Calculated properties

Crystal & Space group & Case & Theory & Result & experimental value \\
\hline
Ga$_6$Ca$_2$SiGe & Amm2 & - & PET-OMat-S (machine-learned potential) & volume 20.8 Å³/atom & - \\
Sn2ZrPbO6 & P4mm & - & HSE06 & volume 14.1 Å³/atom & - \\
Mg3BeN2O & P4/mmm & - & HSE06 & calculated band gap 2.35 eV & - \\
Au2In2Sb & P3m1 & - & HLE17 & density of states within about 0.2 eV of the Fermi level 0.389 states/eV per atom & - \\
PbCd$_3$S$_2$Te$_2$ & Pm & - & LDA & volume 27.8 Å³/atom & - \\
SnAl$_2$ZnO$_6$ & R3 & - & HSE06 & calculated band gap 4.59 eV & - \\
TlZn$_4$Cu$_5$ & P4/mmm & - & PBEsol & density of states within about 0.2 eV of the Fermi level 0.247 states/eV per atom & - \\
AgZr$_3$Hf$_3$Sb$_2$ & P$\bar{6}$2m & - & r2SCAN & density 9.810 g/cm³; mean distance to the nearest neighbour 2.867 Å; lattice constant a 7.748 Å; lattice constant c 3.778 Å; mean distance from the Ag site to its 6 nearest neighbours 2.714 Å & - \\
C$_3$H$_9$ClPb & P2$_1$/m & - & r²SCAN+D3(BJ) & mean electron mass 0.71 m_e & - \\
CV$_2$ & Pbcn & -1% uniaxial strain along [100] & r2SCAN & lattice constant a 4.469 Å; lattice constant b 5.769 Å; lattice constant c 5.015 Å; density 5.851 g/cm³; mean distance to the nearest neighbour 2.003 Å; shortest distance from V to its first shell of neighbours 2.003 Å & CV2 (Pbcn): a = 4.567, b = 5.744, c = 5.026 Å (diffraction, on the paper's own axes); unstrained CV2 (phase not stated): density = 5.75 g/cm³ (specific gravity) \\
GaCu$_2$AsSe$_4$ & I$\bar{4}$ & - & PET-OMat-S+D3(BJ) (machine-learned potential) & volume 22.9 Å³/atom & - \\
ordered GeS0.1Se0.1Te0.8 & C2/m & - & PBEsol & mean distance from the Ge site to its 6 nearest neighbours 2.909 Å & - \\